Calculated properties

A 2D form of 3R-NbS₂ [R3m, no. 160] (layer count 1) was studied in DFT-LDA, where its density of states within about 0.2 eV of the Fermi level equals 0.909 states/eV per atom.

Within DFT (PBEsol), ScLa2FeO6 [R-3] (remark: not the ground state; doubtful) is found to have a largest spin moment on one atom of 3.759 μB.

Within RPBE+D3(BJ), a 2D form of BiInSe₃ [R3m, no. 160] (3 ML) (remark: doubtful) is found to have an electron affinity of 4.37 eV.

Within RPBE, a neutral O interstitial in Lu2Si2O7 [C2/m] (33-atom cell, from the pure elements) (remark: doubtful: it includes the strain energy of another functional's geometry) is found to have a formation energy of 2.10 eV.

the rocksalt InN (001) surface (d_slab = 14.0 Å) was studied in optB88-vdW, where its density of states within about 0.2 eV of the Fermi level equals 0.271 states/eV per atom.

In experiments on SbSeI (Pnma), the volume is 31.15 Å³/atom (diffraction). SbSeI [Pnma, no. 62] was studied in PBE+D3(BJ), where its volume equals 30.7 Å³ per atom.

Within MACE-MPA-0 (machine-learned potential), TiWO₅ [Pmn2₁, no. 31] is found to have a lowest optical phonon at the zone centre (negative if imaginary) of 35.92 cm⁻¹.

Within DFT (PBE), the CoNiSi₄ (100) surface [Pmmn, no. 59] (d_slab = 3.8 Å) is found to have a calculated band gap of 0.00 eV.

the LiMgPdHg (110) surface [F-43m, no. 216] (d_slab = 6.9 Å) was studied in PET-OMat-S (machine-learned potential), where its surface energy equals 0.78 J/m².

the GaAlN₂ (010) surface [Pmc2₁, no. 26] (d_slab = 5.4 Å) was studied in DFT (PBE), where its electron affinity equals 3.41 eV.

Within DFT (PBEsol), the Heusler FeCo₂Ge (110) surface (d_slab = 8.0 Å) is found to have a density of states within about 0.2 eV of the Fermi level of 0.607 states/eV per atom, a spin polarisation near the Fermi level of -17.86 % and a largest spin moment on one atom of 2.903 μB.

Within PET-OMat-S (machine-learned potential), Fe₂CoNi [Cmcm, no. 63] is found to have a volume of 11.4 Å³ per atom.